Computed values

[r2SCAN+SOC] ordered Ga2.5Al1.5N3P (space group Cm), Mg-on-Al substitution (site 3 of 3), 1 out of 6: electronic DOS in a window of about ±0.4 eV centered on the Fermi energy = 0.055 states/eV per atom
[DFT-LDA] Al1 Mn1 Si1 (001) surface (space group P4/nmm), 22.8 Å thin film: net spin moment = 0.51 μB per atom
[TPSS] Cd1 Pb2 Se1 Te2 (space group C2/m): direction-averaged hole mass mh (harmonic mean) = 0.256 m_e
[r2SCAN meta-GGA] MgLaSb2 (space group P4/nmm), neutral Mg-on-Sb antisite (8-fold site), 32-atom cell: average outward relaxation of the first-neighbor shell around the defect = -0.015 Å, maximum displacement of a host atom from its unrelaxed position = 0.147 Å
[SevenNet-0 (machine-learned potential)] Ba1 O8 P2 Y1 (space group P-3m1), Cl-on-O substitution (1-fold site), 1 out of 24: energy of substitution = -0.57 eV
[DFT (PBEsol)] Al4 Co1 Ge2 Sc2 (space group I4/mmm): formation energy per atom = -0.64 eV/atom
[r2SCAN meta-GGA] ordered In0.8Ga0.2As0.6Sb0.4 (space group Cm), neutral vacancy on the In sublattice (site 1 of 4), 30-atom supercell: average outward relaxation of the first-neighbor shell around the defect = -0.376 Å, maximum displacement of a host atom from its unrelaxed position = 0.580 Å
[DFT (PBEsol)] beta-lithium orthotantalate (space group C2/c), Ru-on-Ta substitution, 1 out of 4: energy of substitution = 7.30 eV
[DFT (PBEsol)] Ba2CuGe2O7 (space group P-421m): average volume per atom = 16.1 Å³ per atom
[BEEF-vdW] Ba4 I4 Te1 (010) surface (space group C2/m), 7.3 Å thin film: WF = 2.62 eV
[HSE06+D3(BJ)] S3 Se1 Ta1 W1 (space group Cm), two-dimensional (2D) nanosheet, 3 ML: electronic DOS in a window of about ±0.2 eV centered on the Fermi energy = 0.317 states/eV per atom
[r2SCAN meta-GGA] La5 N1 O2 S4 (space group C2/m): a-axis lattice constant = 15.77 Å, b-axis lattice constant = 4.093 Å, c-axis length = 16.77 Å, crystal density = 5.430 g/cc, mean NN distance = 2.573 Å, β (conventional cell) = 101.0 deg; vs lab value: a = 15.711, b = 4.097, c = 16.81 Å (single crystal, single-crystal X-ray diffraction, on the paper's own axes)
[r2SCAN meta-GGA] Al4 N8 Sc3 Y1 (space group Cm): formation energy per atom = -1.61 eV/atom
[r2SCAN+D3(BJ)] titanium diselenide (space group P6_3/mmc): average volume per atom = 21.6 Å³ per atom; vs lab value: TiSe2 (P-3m1): volume = 21.80 Å³/atom (diffraction)
[DFT (PBEsol)] IGZO (space group R3m), Fe-on-In substitution, 1 out of 4: total magnetization of the cell = 5 μ_B, maximum spin magnetic moment on a single atom = 3.957 μ_B
[r2SCAN meta-GGA] Pt3 Sn2 (space group Cmcm), neutral H interstitial, 30-atom supercell: electronic DOS in a window of about ±0.4 eV centered on the Fermi energy = 0.348 states/eV per atom